First-principles data

| compound | space group | functional | remark | result | measured |
|---|---|---|---|---|---|
| Rh2CuSb | No. 225 | r2SCAN+rVV10 | the magnetic order is undecided | largest atomic moment 0.10 μB; magnetisation 0.04 T; size of the spin polarisation at Fermi level 27 %; lead of parallel spins over the best other order 1 meV per magnetic atom | - |
| inverse Heusler Fe2NiSi | - | r2SCAN | - | largest atomic moment 2.90 μB; magnetisation 1.42 T; size of the spin polarisation at Fermi level 20 % | saturation moment per atom = 1.025 μB (inverse Heusler, Hg2CuTi type, SQUID magnetometry) |
| Sc2CoIn | No. 123 | r2SCAN | the magnetic order is undecided | largest atomic moment 1.58 μB; magnetisation 0.15 T; size of the spin polarisation at Fermi level 9 %; lead of parallel spins over the best other order 4 meV per magnetic atom | - |
| ScIBr | No. 2 | r2SCAN+rVV10 | - | largest atomic moment 0.61 μB; magnetisation 0.13 T | - |